Computed values

1. CuMo$_2$Rh in #47, on the lattice of Mo2RhPt: DFT (r2SCAN) electron-phonon coupling strength λ 0.765, electronic mean free path ℓ at 300 K 4.939 nm
2. La$_4$O$_8$Pd$_3$ in #139: DFT (r2SCAN) a 4.140 Å, unit cell dimension c 25.69 Å, density ρ 7.564 g/cm3, average nearest-neighbor distance ⟨d$_{NN}$⟩ 2.223 Å, min. O–1NN distance 2.070 Å, largest O–ligand distance in the first coordination shell 2.398 Å
3. OPoSr$_2$ in #129: DFT (r2SCAN) average volume per atom 28 Å^3/atom
4. pyrite-type As$_2$Si: DFT (PBEsol) formation energy 0.0 eV atom⁻¹; vs lab value: As2Si (Pbam): formation enthalpy -11.1 kJ/mol (298 K, direct synthesis drop calorimetry)
5. AsLiSr in #129: hybrid DFT (HSE06) computed energy band gap 1.5 eV
6. CrNb$_3$V$_2$ in #65, +3.6% biaxial strain in the (001) plane: hybrid DFT (HSE06) computed energy band gap 0.0 eV
7. LiTlInNbTe4 in I222: DFT (PBEsol) electron effective mass 0.41 m_e
8. HgZn3Se2Te2 in P3m1, +3% uniaxial strain along [11-20]: SevenNet-0+D3(BJ) (machine-learned potential) average volume per atom 27 Å^3/atom
9. CrB3 in R-3m: TM (remark: doubtful: the average over energy may be far from the value at the Fermi level itself, and can even change the other way) DOS near E$_F$ (about ±0.2 eV) 0.163 states/eV per atom
10. AlAs$_4$BIn$_2$ in #38, +2.25% biaxial strain in the (001) plane: DFT (r2SCAN) largest B–ligand distance in the first coordination shell 2.356 Å, ε$_{zz}$ (z normal to the (001) plane) -2.179 %
11. ScAl2N3 in I-4m2: GAM (remark: without LO-TO splitting) highest Γ-point phonon frequency 726 cm^-1
12. AsBrCl$_2$ in #1, at 2 GPa: rVV10 (remark: without LO-TO splitting) highest Γ-point phonon frequency 315 cm^-1